Calculated properties

Compound & Space group & Case & Method & Remark & Result & lab value \\
\hline
wülfingite (zinc(II) hydroxide) & - & temperature: 300, mass of: H, mass: 16.0 & Boltzmann equation in the hybrid HSE06, with H's mass set to 16 & - & average lattice thermal conductivity at room temperature from the Boltzmann transport equation (HSE06, mass of one element changed) 4.08 W/m-K; κL along the highest-κL direction with one element's mass modified (BTE, HSE06, 300 K) 4.54 W/m-K; lattice thermal conductivity along the least conductive direction at room temperature (BTE, HSE06, atomic mass of one element changed) 3.77 W/m-K; ratio of maximum to minimum directional lattice thermal conductivity at room temperature from the Boltzmann transport equation with HSE06 and a modified atomic mass for one element 1.21; average κL without isotope scattering at room temperature (HSE06 BTE, one element's mass modified) 4.12 W/m-K; mean relative phonon linewidth at room temperature (BTE, HSE06, one element's mass changed) 3.13 % & - \\
MgTe & F-43m & (211) surface & r2SCAN+rVV10 & - & surface energy 0.63 J m⁻² & - \\
AlTaO4 & C2/m & - & HSE & - & calculated bandgap energy 5.78 eV & - \\
tantalum nitride (Ta5N6) & P6_3/mcm, no. 193 & - & r²SCAN & - & ρ 13.53 g/cm^3; energy relative to the most stable decomposition products 18 meV per atom; energy of cohesion 7.54 eV per atom; DOS at EF 0.35 per eV per atom & - \\
intermetallic Cr2Ru & Fd-3m, no. 227 & - & GGA-PBEsol & - & net magnetization 0.00 μ_B/atom & - \\
TlZnGaO4 & R3m & temperature: 300, grain: 20, mass of: O, mass: 32.0 & Boltzmann equation in the hybrid HSE06, with O's mass set to 32 & - & average lattice thermal conductivity at room temperature from the Boltzmann transport equation (HSE06, mass of one element changed) 9.73 W/m-K; κL along the highest-κL direction with one element's mass modified (BTE, HSE06, 300 K) 11.04 W/m-K; lattice thermal conductivity along the least conductive direction at room temperature (BTE, HSE06, atomic mass of one element changed) 7.09 W/m-K; ratio of maximum to minimum directional lattice thermal conductivity at room temperature from the Boltzmann transport equation with HSE06 and a modified atomic mass for one element 1.56; average κL without isotope scattering at room temperature (HSE06 BTE, one element's mass modified) 9.78 W/m-K; mean relative phonon linewidth at room temperature (BTE, HSE06, one element's mass changed) 2.00 % & - \\
intermetallic SrPtIn & Pnma, no. 62 & - & r²SCAN & - & net magnetization 0.00 μ_B/atom & - \\
PbGeS2 & R3m, no. 160 & - & r2SCAN+rVV10 & - & ρ 6.22 g/cm^3; energy relative to the most stable decomposition products 120 meV per atom; energy of cohesion 3.72 eV per atom & - \\
MnFe8 & I4/mmm & - & r²SCAN & - & G 58 GPa; Young's modulus 155 GPa & - \\
Sc2In4O9 & P-3c1 & - & r²SCAN & - & ρ 6.18 g/cm^3; energy relative to the most stable decomposition products 41 meV per atom; energy of cohesion 5.34 eV per atom & - \\
GaC3NH12 (02-21) surface & R3m, no. 160 & - & r2SCAN+rVV10 & - & surface energy 0.18 J m⁻² & - \\
Rb2Tl2Br5 & Ima2 & - & r2SCAN+rVV10 & - & volume per atom 40.7 Å3/atom & - \\
intermetallic YTi2Al4 & I4/mmm, no. 139 & - & r²SCAN & - & E_f -0.48 eV per atom & - \\
intermetallic Ti3Re2Cd & P4/mmm, no. 123 & - & r²SCAN & - & second-highest principal plasma energy divided by the highest 1; planar-surface αs 46 %; light transmittance τv of a layer of thickness 10 nm under daylight illumination 14 %; Q_LSP (−ε′/ε″) at 633 nm 0.00; optical reflectivity at a wavelength of 633 nm 56 %; reflectance difference between polarizations at 633 nm 4 points & - \\
Fe3Si & Pm-3m & - & r²SCAN & - & largest atomic magnetic moment 2.65 μB; μ_0M_s 1.90 T; absolute spin polarisation at the Fermi level 5 %; energy advantage of parallel spin alignment over the best alternative arrangement 131 meV per magnetic atom & Fe3Si (Fm-3m): ordered moment = 2.2 μB (for Fe), saturation magnetisation = 1.24 T \\
Y3CTe & Cmcm, no. 63 & - & r²SCAN & - & calculated bandgap energy 0.00 eV & - \\
magnesium nickel oxide (MgNi4O8) & R-3m, no. 166 & element: O & harmonic phonons (r2SCAN+U, with PBEsol+U's Born charges) & - & lowest ω_opt(Γ) (r2SCAN+U, < 0 if imaginary) 182 1/cm; r2SCAN+U maximum zone-center phonon frequency without the nonanalytic correction 661 1/cm; lowest phonon frequency at cell-doubling wave vectors (r2SCAN+U, negative if imaginary) 67 1/cm; lowest phonon frequency ω_min in r2SCAN+U (negative if imaginary, otherwise set to 0) 0 1/cm; upper limit of the r²SCAN+U phonon spectrum 683 1/cm; average phonon frequency (r2SCAN+U) 442 1/cm & - \\
magnesium manganese oxide (MgMn5O8) & I-4m2, no. 119 & - & HSE & - & calculated bandgap energy 2.79 eV & - \\
Cd2ZnSe3 & Imm2 & - & HSE06, with r2SCAN's spin-orbit correction & - & calculated photodiode band gap 1.61 eV & - \\
potassium mercury tin selenide (K2HgSnSe4) & I-42m, no. 121 & (110)-oriented surface & r2SCAN+rVV10 & may be polar & surface energy 0.83 J m⁻² & - \\
intermetallic HfAl (110) surface & P4/mmm, no. 123 & - & r²SCAN & - & surface energy 1.70 J m⁻² & - \\
rubidium aluminum titanium oxide (RbAlTi3O8) & Cm, no. 8 & (20-1)-oriented surface & r²SCAN & - & surface energy 0.59 J m⁻² & - \\
Mg2Si5N8 (11-1) surface & Cc, no. 9 & - & r²SCAN & may be polar & surface energy 2.40 J m⁻² & - \\
hafnium aluminum nitride (Hf3AlN) & Cmcm, no. 63 & - & r²SCAN & - & G 107 GPa; Young's modulus 264 GPa & Hf3AlN (phase not stated): shear modulus = 100 GPa (ceramic), Young's modulus = 246 GPa (ceramic) \\